Within BEEF-vdW, intermetallic Rh3Pt5 (I-4m2) is found to have a V/N of 15 Å3/atom. Within LDA, CuAu-type GaInP2 is found to have a computed band-gap energy of 0.7 eV. When GaInP2 (alloy, F-43m) is measured, the band gap is 1.9 eV (295 K).